Calculated properties

Crystal & Space group & System & observed & Theory & Result \\
\hline
Bi1 Mg1 Na1 & P4/nmm & - & - & PET-OMAD-S (machine-learned potential) & bulk modulus 24 GPa \\
Lu1 O3 Y1 & R32 & - & - & r2SCAN & mean electron effective mass 0.45 m_e \\
Al2 Ga1 N3 & Cm & +3% uniaxial strain along [100] & - & PBE & volume 11.2 Å³/atom \\
Cd2V2O7 & Fd-3m & - & - & PBE & mean electron effective mass 0.72 m_e \\
Co1 O2 Pt1 & R$\bar{3}$m & -1.5% biaxial strain in the (0001) plane & - & PBE & mean Fermi velocity 5.351 10⁵ m/s; energy relative to the unstrained cell 6.702 meV/atom; mean in-plane stress, positive in tension -6.595 GPa \\
Al1 As5 Ga7 P3 & Cm & - & - & PBE & mean electron effective mass 0.05 m_e \\
HfO$_{2}$ (hafnia) & P4$_{2}$/nmc & - & HfO2 (P21/c): volume = 11.53 Å³/atom (diffraction) & PW91 & volume 11.2 Å³/atom \\
Ge1 Pt2 Si1 & P2$_{1}$/m & +3% biaxial strain in the (010) plane, other dimensions held & - & PBEsol & mean distance to the nearest neighbour 2.466 Å; shortest distance from Si to its first shell of neighbours 2.424 Å; longest distance from Si to its first shell of neighbours 3.022 Å \\